Simulation summary

tetragonal BaCaGa (P4/nmm, no. 129) by HSEsol+SOC -> mean atomic volume 35.3 Å³/atom
tetragonal Zr2Ge (P4/nmm, no. 129) by DFT (PBEsol) -> mean atomic volume 19.5 Å³/atom
Cu4Sn2Se3STe2 (P1) by DFT-LDA -> mean atomic volume 23.3 Å³/atom
hexagonal ZnS (P6222, no. 180) by r²SCAN+rVV10 -> mean atomic volume 17.5 Å³/atom [measured: ZnS (P63mc): volume = 19.81 Å³/atom (diffraction)]
orthorhombic Y2In3Al3 (Pmmm, no. 47) by MS-PBEl -> mean atomic volume 21.9 Å³/atom
monoclinic V2S3Se (Pm, no. 6) by r²SCAN+rVV10 -> mean atomic volume 18.3 Å³/atom
tetragonal MgZnSSe (P-4m2, no. 115), +1% biaxial strain in the (001) plane by DFT (r2SCAN) -> mean atomic volume 22.9 Å³/atom
BaSrAsI (R3m), +1.6% biaxial strain in the (11-20) plane by hybrid DFT (HSE06) -> mean atomic volume 40.1 Å³/atom
orthorhombic Zr2NbN3 (Immm, no. 71) by r²SCAN+D3(BJ) -> mean atomic volume 11.5 Å³/atom
triclinic NaAlSnTeSe3 (P1, no. 1), at 6 GPa by DFT (r2SCAN) -> mean atomic volume 25.3 Å³/atom
cubic Cs2NaInCl6 (Fm-3m, no. 225) by DFT (r2SCAN) -> mean atomic volume 29.6 Å³/atom
trigonal InAl5AsSb5 (P3m1, no. 156), +3% biaxial strain in the (11-20) plane by HISS -> mean atomic volume 30.1 Å³/atom
tetragonal SrGa2B2N (I4/mmm, no. 139) by AM05 -> mean atomic volume 13.3 Å³/atom
NaGeAs (R3m) by N12 -> mean atomic volume 23.2 Å³/atom
rock salt SrO, +1.2% biaxial strain in the (110) plane by PET-OMAD-S (machine-learned potential) -> mean atomic volume 17.1 Å³/atom [measured: unstrained SrO (Fm-3m): volume = 17.01 Å³/atom (diffraction)]
trigonal TaTi3S4Se4 (P3m1, no. 156) by GFN1-xTB (tight binding) (remark: doubtful: it relaxed to a cell whose proportions differ from the given one's by over 8%) -> mean atomic volume 18.0 Å³/atom
orthorhombic InGa6As5Sb2 (Imm2, no. 44), +1% biaxial strain in the (001) plane by PET-OMAD-S (machine-learned potential) -> mean atomic volume 25.3 Å³/atom
orthorhombic Pb2Sn2SeS2Te (Pmmm, no. 47) by DFT (r2SCAN) -> mean atomic volume 28.3 Å³/atom
cubic Pd3In (Pm-3m, no. 221), +1% uniaxial strain along [001] by DFT (r2SCAN) -> mean atomic volume 16.0 Å³/atom
2H-CuAlO2 (P63/mmc, no. 194), -3% uniaxial strain along [1-100] by PET-OMAD-S (machine-learned potential) -> mean atomic volume 9.7 Å³/atom [measured: unstrained CuAlO2 (P63/mmc): volume = 9.99 Å³/atom (diffraction)]
tetragonal In3GaP4 (P-4m2, no. 115) by r²SCAN+SOC -> mean atomic volume 24.3 Å³/atom
monoclinic Ba2SiSe4 (P21/m, no. 11) by SevenNet-l3i5 (machine-learned potential) -> mean atomic volume 31.8 Å³/atom
triclinic HgHBr (P1, no. 1) by optB88-vdW -> mean atomic volume 24.6 Å³/atom
trigonal Ba2CdO3 (P-3m1, no. 164) by DFT (PBEsol) -> mean atomic volume 17.8 Å³/atom
orthorhombic RuW2C2N (Amm2, no. 38) by HISS -> mean atomic volume 9.9 Å³/atom
monoclinic Ca4Sn2SeS7 (Pm, no. 6) by SevenNet-0 (machine-learned potential) -> mean atomic volume 23.7 Å³/atom
tetragonal Cd2SePo (I-42d, no. 122) by rVV10 -> mean atomic volume 34.6 Å³/atom
orthorhombic Mg3ZnO4 (Pmm2, no. 25), +3% biaxial strain in the (001) plane by DFT (r2SCAN) -> mean atomic volume 11.3 Å³/atom
Ti2WAl3 (R-3m) by r²SCAN+SOC -> mean atomic volume 16.2 Å³/atom
trigonal TiSnTaSe6 (P3m1, no. 156), -1% biaxial strain in the (10-10) plane by rVV10 -> mean atomic volume 23.8 Å³/atom
cubic Be3ZnSe4 (P-43m, no. 215), at 5 GPa by GFN1-xTB (tight binding) -> mean atomic volume 17.6 Å³/atom
trigonal V2CuCS2 (P3m1, no. 156) by TM (remark: doubtful: the cell isn't fully relaxed) -> mean atomic volume 12.5 Å³/atom